Simulation summary

Crystal & Symmetry & System & lab value & Functional & Mean atomic volume [Å3/atom] \\
\hline
orthorhombic Ga$_{3}$Al$_{2}$Sb$_{2}$As$_{3}$ & Imm2 & - & - & DFT-PBE & 26.1 \\
monoclinic Hf$_{3}$NbN$_{4}$ & C2/m & -1.2% biaxial strain in the (010) plane & - & DFT-PBE & 11.4 \\
trigonal Ti$_{4}$Al$_{2}$CN & P$\bar{3}$m1 & -3.6% biaxial strain in the (10-10) plane & - & DFT-PBEsol & 12.6 \\
rock-salt LaS & Fm-3m & - & volume 24.24 Å³/atom (diffraction) & DFT-PBE & 25.4 \\
W2SSe3 & Pmm2 & - & - & GFN1-xTB (tight binding) & 18.3 \\
D022 NbAl$_{3}$ & - & - & - & DFT-PBEsol & 15.7 \\
orthorhombic ScTaO$_{4}$ & Cmc2$_{1}$ & +0.8% biaxial strain in the (100) plane & - & SevenNet-l3i5 (machine-learned potential) & 13.2 \\
Cu4In3Sn & Pmm2 & -2.4% uniaxial strain along [001] & - & DFT-PBE & 18.2 \\
orthorhombic Mn$_{2}$Fe$_{3}$Ni$_{7}$ & Fmmm & -0.5% biaxial strain in the (001) plane & - & MEAM (force field) & 11.4 \\
hexagonal TaP & P$\bar{6}$m2 & - & - & optB88-vdW & 16.0 \\
KNbO3 & P4mm & +2.25% biaxial strain in the (001) plane & unstrained KNbO3 (P4mm): volume 12.98 Å³/atom (diffraction) & DFT-PBE & 13.8 \\
orthorhombic Ge$_{3}$C & Pmn2$_{1}$ & - & - & DFT-PBEsol & 16.9 \\